DFT results

We ran DFT-PBEsol on BeCN2 (space group I-4m2) and found that its lowest zone-center optical phonon frequency (negative if imaginary) is 358.8 cm^-1, its mean clamped-ion dielectric constant is 3.731, its orientationally averaged refractive index in the long-wavelength limit is 1.931 and its extraordinary minus ordinary refractive index is 0.709.

We ran PBEsol+DMFT on AgNiSc2 (space group P4/mmm) and found that its largest screened d-shell local moment in the paramagnetic phase is 0.067 μB, its largest instantaneous d-electron local moment is 1.028 μB and its quasi-particle mass in units of the bare band mass is 1.091.

We ran DFT-HSE06 on calcium molybdate (CaMoO4) (space group Cmcm) (remark: doubtful: it includes the strain energy of another functional's geometry) and found that its formation energy per atom is -2.48 eV per atom. As measured, CaMoO4 (I41/a) has a formation enthalpy of -1541.4 kJ/mol (single crystal, 298 K).

We ran WC on CuZn2Zr3 (space group P4/mmm) (remark: doubtful: it includes the strain energy of another functional's geometry) and found that its formation energy per atom is -0.24 eV per atom.

When Ba2CuIn (space group Fm-3m) is calculated with DFT-PBEsol, the bulk elastic modulus is 27 GPa.

We ran mBEEF on Be2CdS5Zn2 (space group R3m) (under 8 GPa pressure) and found that its V/N is 17.0 Å^3/atom.

We ran r2SCAN+SOC on CaAu4P2 (space group R-3m) and found that its formation energy per atom is -0.28 eV per atom.

We ran DFT-HSE06 on HfZr2B2 (space group C2/m) and found that its V/N is 16.8 Å^3/atom.

We ran DFT-HSE06 on B2 AuMg (biaxially strained by +1.5% in the (001) plane) (remark: doubtful: the k-mesh, or the interpolation on it, may be too coarse; without LO-TO splitting) and found that its highest-frequency Γ mode without LO–TO splitting is 190 cm^-1.

We ran PBEsol+SOC on As2HgK2Na2 (space group R-3m) and found that its bulk elastic modulus is 18 GPa.

When TiMoN (space group P4/nmm) (on the lattice of HfMoN) is calculated with SG4, the lowest zone-center optical phonon frequency (negative if imaginary) is 133.9 cm^-1.

When RhW (space group Pmma) (biaxially strained by +2.4% in the (010) plane) is calculated with MN15-L, the calculated energy gap is 0.00 eV. Experimentally, unstrained RhW (phase not stated) has a band gap of 0 eV (a metal, no gap).

We ran DFT-r2SCAN on MgCd2BeTe4 (space group Pm) and found that its calculated energy gap is 1.88 eV.

When Be3CdSeTe3 (space group R3m) (in the Be3ZnSeTe3 lattice) is calculated with DD-RSH-CAM, the calculated minimum direct band gap is 2.194 eV.

We ran HSE06+D3(BJ) on 4Hb-TaS2 (space group P63/mmc) (+1% biaxial strain in the (0001) plane) and found that its density of states within about 0.4 eV of the Fermi energy is 0.417 states/eV per atom, its strain-induced change in total energy is 3.070 meV/atom and its half-trace of the in-plane stress tensor (compression negative) is 2.715 GPa.

When manganese aluminum boride MAB phase (-2% uniaxial deformation along [100]) is calculated with PET-OMat-S (machine-learned potential), the V/N is 9.0 Å^3/atom. When unstrained Mn2AlB2 (Cmmm) is measured, the volume is 9.35 Å³/atom (diffraction).

When AlGa2N5Sc2 (space group R-3m) is calculated with DFT-HSE06, the calculated minimum direct band gap is 2.701 eV.

We ran DFT-PBEsol on CoFePt (space group Imm2) and found that its bulk elastic modulus is 229 GPa.

When ordered PtSe1.5Te0.5 (space group P3m1) (+1% uniaxial deformation along [1-100]) is calculated with rVV10, the density of states within about 0.2 eV of the Fermi energy is 0.325 states/eV per atom, the strain-induced change in total energy is 0.748 meV/atom and the σ_uniaxial (tensile > 0) is 1.057 GPa.

We ran PET-MAD-S 1.6 (machine-learned potential) on Al4As3In2PSb2 (space group C2) and found that its polycrystalline longitudinal elastic wave velocity v_l is 4.774 km s⁻¹, its transverse wave speed c_T in a polycrystalline solid is 2.636 km s⁻¹ and its elastic Debye temperature θ_D is 294.4 K.

We ran r2SCAN+D3(BJ)-ATM on lutetium stannate (Lu2Sn2O7) (space group C2/m) and found that its ε_s is 13.8.

We ran DFT-r2SCAN on C2ScSe2Y3 (space group P3m1) (remark: doubtful: the gap is so narrow that the bands may be crossed or inverted) and found that its calculated minimum direct band gap is 0.667 eV.

We ran DFT-r2SCAN on Hf2Se2Te4Zr (space group P3m1) (uniaxial strain ∥ [11-20]: +1.6%, transverse dimensions constant) and found that its density of states within about 0.2 eV of the Fermi energy is 0.136 states/eV per atom.

We ran DFT-PBEsol on Cl3IPbTl2 (space group Cm) and found that its m_e* is 0.71 m_e.

We ran HSE06+BSE on yttrium orthoaluminate (YAlO3) (space group R-3c) (biaxially strained by +2.4% in the (0001) plane) and found that its refractive index n at 589 nm with electron-hole interaction is 2.087. Measurements on unstrained YAlO3 (Pnma) find a refractive index of 1.95 (single crystal, at 370 nm, Ce-activated).

When Mg8SSeTe6 (space group Pm) is calculated with TPSSh, the calculated energy gap is 3.25 eV.

When mercury(I) fluoride (HgF) (space group I4/mmm) is calculated with vdW-DF2, the lowest zone-center optical phonon frequency (negative if imaginary) is 33.39 cm^-1.

We ran r2SCANh on AgRbTe (space group P-6m2) and found that its calculated minimum direct band gap is 1.402 eV.

We ran DFT-PBEsol on AgBaNaS3SnTe (space group P1) and found that its m_e* is 0.27 m_e.

We ran DFT-r2SCAN on CdCs2Na2P2 (space group R-3m) (remark: doubtful) and found that its hole effective mass (harmonic mean over directions) is 1.866 m_e.

We ran DFT-r2SCAN on AgCuMgSnTe4 (space group I-4) (+2% uniaxial deformation along [001]) and found that its lowest zone-center optical phonon frequency (negative if imaginary) is 38.63 cm^-1.

When AsFeNi (space group P-62m) is calculated with SevenNet-0 (machine-learned potential) (remark: not the ground state), the formation energy per atom is -0.16 eV per atom.